Calculated properties

Calculations on InLiTe2 (#164) (uniaxial [11-20] strain of -0.75%) with DFT-LDA yield an energy relative to the unstrained cell of 0.298 meV/atom and a uniaxial stress, positive in tension of -0.437 GPa.
Calculations on FeB2 (#59) with DFT (PBEsol) yield a lowest optical phonon at the zone centre (negative if imaginary) of 205.0 cm⁻¹.
With PET-MAD-S 1.6 (machine-learned potential), we obtain for Ga2Pt2ScMg (#164) a bulk modulus of 112 GPa.
When unstrained SiO2 (P41212) is measured, the volume is 14.35 Å³/atom (diffraction). With Tersoff (force field), we obtain for alpha-cristobalite SiO2 (#92) ((110)-plane biaxial strain: +1%) a volume of 15.5 Å³ per atom.
Experimentally, RhF3 (R-3c) has a volume of 11.64 Å³/atom (diffraction). Calculations on RhF3 (R-3c) with r²SCAN+D3(BJ)-ATM yield a volume of 11.6 Å³ per atom.
With DFT (PBEsol), we obtain for CoPt7 (I4/mmm) a net moment of 0.44 μB per atom.
With DFT (r2SCAN), we obtain for double perovskite NbScBa2O6 a lowest optical phonon at the zone centre (negative if imaginary) of 109.5 cm⁻¹, a mean lattice thermal conductivity at 300 K of 7.121 W/(m K) and a mean lattice thermal conductivity at 300 K with a single isotope of each element of 7.140 W/(m K).
When unstrained Si (diamond, Fd-3m) is measured, the highest zone-centre phonon is 520.2 cm⁻¹ (single crystal, 298 K, Raman scattering). With DFT (PBEsol), we obtain for open-framework Si (Si24) (#63) ((010)-plane biaxial strain: -1%) (remark: without LO-TO splitting) a top optical phonon of 538 cm⁻¹.
Calculations on ZrBa6O8 (#225) with HSEsol yield a calculated smallest direct gap of 3.956 eV.
With DFT (PBEsol), we obtain for VP2 (#12) an energy of formation of -0.75 eV per atom.
Calculations on SeO2 (#26) (uniaxial [010] strain of +1%) with PET-OMAD-S+D3(BJ) (machine-learned potential) (remark: without LO-TO splitting) yield a top optical phonon of 888 cm⁻¹.
Calculations on ordered Sc0.2Ga0.4Al0.4N (#160) (ε_biax = +1% in the (0001) plane, all other strains zero) with hybrid DFT (HSE06) yield a mean distance to the nearest neighbour of 1.940 Å, a shortest distance from N to its first shell of neighbours of 1.891 Å and a longest distance from N to its first shell of neighbours of 2.130 Å.
Measurements on InS (Pnnm) find a band gap of 1.9 eV (single crystal, 300 K, optical measurements). With HSE06+D3, we obtain for InS (#42) a calculated band gap of 1.83 eV.
With DFT (PBEsol), we obtain for SnCsF2Br (#8) a lattice constant a of 7.023 Å, a lattice constant b of 7.132 Å, a lattice constant c of 6.021 Å, a density of 4.130 g/cm³, a mean distance to the nearest neighbour of 2.410 Å and a β of the conventional cell of 99.88 °.
Experimentally, unstrained Pt2Nb (Immm) has a volume of 15.60 Å³/atom (diffraction). With PET-MAD-S 1.6 (machine-learned potential), we obtain for Pt2Nb (#71) ((001)-plane biaxial strain: +0.8%) a volume of 16.1 Å³ per atom.
With DFT (r2SCAN), we obtain for CsNaSn2O3 (C2) a mean distance from the Na site to its 6 nearest neighbours of 2.655 Å.